Computed values

With PBEsol, we obtain for the calcium palladium platinum nitride Ca₂PdPtN₂ in Pmmm, No. 47 a bulk modulus of 111 GPa.
With HSE12s, we obtain for rhombohedral perovskite potassium niobate (-1% biaxial strain in the (11-20) plane) a calculated smallest direct gap of 4.733 eV.
With r2SCAN+D3(BJ), we obtain for PS in C2/c (at 1 GPa) a volume of 22 Å³/atom. As measured, PS (C2/c) at ambient pressure has a volume of 23.57 Å³/atom (diffraction).
With MACE-MPA-0 (machine-learned potential), we obtain for intermetallic Sc₃MnIn₂ in P4/mmm, No. 123 a volume of 21 Å³/atom.
With BEEF-vdW, we obtain for the rubidium potassium gold phosphide RbKAuP in Ama2, No. 40 a mean electron effective mass of 0.44 m_e.
Calculations on ordered Hf₀.₇₅Ti₀.₂₅NBr in Pm, No. 6 with rVV10 yield a calculated band gap of 1.3 eV.
With GW (G0W0@PBEsol), we obtain for barium titanate (BaTiO₃) in C222₁, No. 20 a calculated smallest direct gap of 3.708 eV. In experiments on BaTiO3 (P4mm), the smallest direct gap is 3.05 eV (298 K, optical absorption).
Calculations on germanium dioxide (GeO₂) in I4/m, No. 87 with PBEsol yield a lowest optical phonon at the zone centre (negative if imaginary) of 136.5 cm⁻¹.
With PBEsol, we obtain for Ce₂N₂Se in P3̄m1, No. 164 a volume of 18 Å³/atom.
Calculations on K₆OTe₂ in Fm3̄m, No. 225 with DD-r2SCANH yield a calculated smallest direct gap of 3.090 eV.
Calculations on YSc3Al2N6 in P2/m with SevenNet-0+D3(BJ) (machine-learned potential) yield a bulk modulus of 230 GPa.
Calculations on the yttrium niobium vanadium oxide Y₂NbVO₈ in I4̄m2, No. 119 with WC (remark: doubtful: it includes the strain energy of another functional's geometry) yield an energy of mixing from YVO4 and YNbO4 in the I41/amd structure of 0.758 meV/atom.
With OFR2, we obtain for ordered W₀.₅Mo₀.₅Al in Cmmm, No. 65 a density of states within about 0.2 eV of the Fermi level of 0.598 states/eV per atom and a mean Fermi velocity of 6.664 10⁵ m/s.
Calculations on beta-Si3N4 in P63/m (at 3 GPa) with HSE06 yield a calculated band gap of 5.9 eV. As measured, Si3N4 (amorphous) at ambient pressure has a band gap of 5.0 eV (298 K).
Calculations on VN in I4/mmm (on the lattice of FeN) with r2SCAN yield a density of states within about 0.4 eV of the Fermi level of 0.888 states/eV per atom and a highest zone-centre vibration of the computed cell of 553.0 cm⁻¹.
Calculations on ordered Sn₀.₅Ge₀.₂₅Si₀.₂₅ in Pmm2, No. 25 (-0.75% uniaxial strain along [010]) with r2SCAN yield a lattice constant a of 4.243 Å, a lattice constant b of 4.265 Å, a lattice constant c of 6.131 Å, a density of 5.061 g/cm³, a mean distance to the nearest neighbour of 2.555 Å and a shortest distance from Sn to its first shell of neighbours of 2.601 Å.